When Rb4CdP2 in R-3m, rhombohedral is calculated with OFR2, the computed widest DOS gap near the Fermi level EF is 0.791 eV and the computed electronic gap between occupied and empty levels is 0.791 eV.
We ran r2SCANh on Te_S (site 2 of 3) in BeZn5S3Se3 in Cm, monoclinic (1 of 9 replaced) and found that its computed widest DOS gap near the Fermi level EF is 2.958 eV and its computed electronic gap between occupied and empty levels is 2.958 eV.
We ran revM11 on Ba substituting for Cs in Cs2Sb2Al2O7 in P-3m1 (1 in 6) and found that its computed widest DOS gap near the Fermi level EF is 5.092 eV and its maximum atom-resolved spin moment is 0.080 Bohr magnetons.
When Au substituting for Ga (site 1 of 3) in Ga7Te10 in R32 (1 in 14) is calculated with DFT-PBEsol, the computed widest DOS gap near the Fermi level EF is 0.526 eV and the computed electronic gap between occupied and empty levels is 0.000 eV.
When As_In (q = 0) in InGa3P3As in R3m, rhombohedral (supercell of 32 atoms) is calculated with DD-RSH-CAM, the computed widest DOS gap near the Fermi level EF is 0.755 eV and the computed electronic gap between occupied and empty levels is 0.755 eV.
We ran DFT-HSE06 on Sb substituting for Cd in Cu2CdSiS2Se2 in C2 (1 in 4) (remark: doubtful: the k-mesh, or the interpolation on it, may be too coarse) and found that its computed widest DOS gap near the Fermi level EF is 0.422 eV, its cell spin magnetic moment is 0.500 Bohr magnetons and its maximum atom-resolved spin moment is 0.159 Bohr magnetons.
We ran M06-SX on RbAg3Se2 in C2/m, monoclinic and found that its computed widest DOS gap near the Fermi level EF is 1.031 eV and its computed electronic gap between occupied and empty levels is 1.031 eV.
We ran vdW-DF-cx on Ni_Cu in 2H-YCuO2 (1 of 8 replaced) and found that its computed widest DOS gap near the Fermi level EF is 1.897 eV and its computed electronic gap between occupied and empty levels is 0.000 eV. Measurements on undoped YCuO2 (phase not stated) find an optical gap of 3.5 eV.
When lithium niobite in P6_3/mmc, hexagonal is calculated with r2SCAN+rVV10, the computed widest DOS gap near the Fermi level EF is 2.242 eV and the computed electronic gap between occupied and empty levels is 1.850 eV.
When Va_Se (q = 0) (site 2 of 3) in Mg2Zn4S3Se3 in Pm, monoclinic (supercell of 24 atoms) is calculated with DFT-HSE06, the computed widest DOS gap near the Fermi level EF is 2.217 eV and the computed electronic gap between occupied and empty levels is 2.217 eV.
We ran DFT-HSE06 on Ba3Rh2BiO9 in P-3m1, trigonal (remark: doubtful: the moment doesn't fit the electron count, so bands are partly filled on this k-mesh) and found that its computed widest DOS gap near the Fermi level EF is 0.328 eV, its computed electronic gap between occupied and empty levels is 0.000 eV and its maximum atom-resolved spin moment is 0.772 Bohr magnetons.
When MgZn3O4 in Pmc2_1, orthorhombic is calculated with mBEEF, the computed widest DOS gap near the Fermi level EF is 2.015 eV and the computed electronic gap between occupied and empty levels is 2.015 eV. Experimentally, MgZn3O4 (alloy, P63mc) has a band gap of 3.83 eV (film, optical absorption).
When Cr substituting for V in Mg3VO4 in Cmmm (1 in 4) is calculated with RS-DDH, the computed widest DOS gap near the Fermi level EF is 3.260 eV, the computed electronic gap between occupied and empty levels is 3.260 eV, the cell spin magnetic moment is 1 Bohr magnetons and the maximum atom-resolved spin moment is 3.339 Bohr magnetons.
We ran DFT-HSE06 on Sb_Te (next to 3 Cu and 1 V) in Cu6TaVTe8 in P-4m2, tetragonal (6.25% Sb-doped) and found that its computed widest DOS gap near the Fermi level EF is 1.229 eV and its computed electronic gap between occupied and empty levels is 0.000 eV.
When Va_P (q = 0) (next to 2 Al and 2 Ga) in InGa2Al2P5 in I-4m2, tetragonal (supercell of 30 atoms) is calculated with HLE16, the computed widest DOS gap near the Fermi level EF is 1.038 eV and the computed electronic gap between occupied and empty levels is 0.000 eV.
We ran DFT-HSE06 on a 2D sheet of antimony(III) selenide and found that its computed widest DOS gap near the Fermi level EF is 1.698 eV and its computed electronic gap between occupied and empty levels is 1.698 eV.
When K substituting for Sr in brownmillerite Sr2In2O5 in Ima2 (25% K) is calculated with DFT-HSE06 (remark: doubtful: the moment doesn't fit the electron count, so bands are partly filled on this k-mesh), the computed widest DOS gap near the Fermi level EF is 1.998 eV, the computed electronic gap between occupied and empty levels is 0.000 eV, the cell spin magnetic moment is 0.500 Bohr magnetons and the maximum atom-resolved spin moment is 0.151 Bohr magnetons.
We ran SCAN on Cd_Bi in tetragonal zircon bismuth orthovanadate in I4_1/amd, tetragonal (1 of 6 replaced) and found that its computed widest DOS gap near the Fermi level EF is 2.591 eV and its computed electronic gap between occupied and empty levels is 0.000 eV.
When CaCu2O4 in I4_1/a, tetragonal is calculated with DFT-r2SCAN, the computed widest DOS gap near the Fermi level EF is 0.892 eV and the computed electronic gap between occupied and empty levels is 0.892 eV.
We ran DFT-r2SCAN on Ag substituting for Pb in Cs2PbTe2 in C2/c (1 in 6) and found that its computed widest DOS gap near the Fermi level EF is 1.847 eV and its computed electronic gap between occupied and empty levels is 0.000 eV.
When Bi_Si in Mg2GeSiN4 in Pmn2_1, orthorhombic (1 of 4 replaced) is calculated with r2SCAN+rVV10, the computed widest DOS gap near the Fermi level EF is 1.273 eV and the computed electronic gap between occupied and empty levels is 0.413 eV.
When Cu2InAlTe4 in I-4 is calculated with DSH, the computed widest DOS gap near the Fermi level EF is 1.819 eV and the computed electronic gap between occupied and empty levels is 1.819 eV.
We ran M08-SO on Va_Te (q = 0) (site 3 of 4) in Pb6SSeTe4 in P1, triclinic (supercell of 36 atoms) and found that its computed widest DOS gap near the Fermi level EF is 2.228 eV and its computed electronic gap between occupied and empty levels is 2.228 eV.
When KInO2 in R-3m, rhombohedral is calculated with PBEsol+D3, the computed widest DOS gap near the Fermi level EF is 2.222 eV and the computed electronic gap between occupied and empty levels is 2.222 eV.